tetragonal ordered Mg2LaAl0.5In0.5O (space group I4/mmm); MACE-MPA-0 (machine-learned potential) (remark: without LO-TO splitting); maximum zone-center phonon frequency (no LO-TO splitting) 331 1/cm
orthorhombic HfPd5 (space group Cmmm), with the lattice vectors of TiPd5; PBEsol (remark: without LO-TO splitting); maximum zone-center phonon frequency (no LO-TO splitting) 231 1/cm
orthorhombic ordered Sr0.5Ca0.5PbO3 (space group Pmc21), with the lattice vectors of SrCaTi2O6; r2SCAN (remark: without LO-TO splitting); maximum zone-center phonon frequency (no LO-TO splitting) 811 1/cm
trigonal ordered K1.5Na0.5Mo0.5W0.5O4 (space group P3m1), +0.5% axial strain in the [11-20] direction; PBEsol (remark: without LO-TO splitting); maximum zone-center phonon frequency (no LO-TO splitting) 941 1/cm
TaGe2 (space group P6222), at 5 GPa; HSE12s (remark: without LO-TO splitting); maximum zone-center phonon frequency (no LO-TO splitting) 269 1/cm
monoclinic Zn3N2 (space group C2/m); r2SCAN (remark: without LO-TO splitting); maximum zone-center phonon frequency (no LO-TO splitting) 596 1/cm
cubic Cu2O (space group Pn-3m), shear strain of +1.5% between the [110] and [001] directions; rigid-ion Morse (force field) (remark: without LO-TO splitting); maximum zone-center phonon frequency (no LO-TO splitting) 707 1/cm; vs experiment: unstrained Cu2O (Pn-3m): highest zone-centre phonon = 79 meV (Γ4- (Γ15-) mode)
hexagonal Ti3Ir2Ga3 (space group P-62m), with the lattice vectors of Ti3Co2Ga3; PBEsol (remark: without LO-TO splitting); maximum zone-center phonon frequency (no LO-TO splitting) 367 1/cm
N (space group C2/c), at 8 GPa; rVV10 (remark: without LO-TO splitting); maximum zone-center phonon frequency (no LO-TO splitting) 2329 1/cm; vs experiment: N2 (Pa-3) at ambient pressure: highest zone-centre phonon = 2328 cm⁻¹ (Raman)
trigonal Co2AlGe2 (space group P-3m1), -1% (0001) biaxial strain; PBEsol (remark: without LO-TO splitting); maximum zone-center phonon frequency (no LO-TO splitting) 373 1/cm
Mn2CoSn (space group F-43m); MACE-MPA-0 (machine-learned potential) (remark: without LO-TO splitting); maximum zone-center phonon frequency (no LO-TO splitting) 206 1/cm
triclinic SbTeS2 (space group P1); rVV10 (remark: without LO-TO splitting); maximum zone-center phonon frequency (no LO-TO splitting) 299 1/cm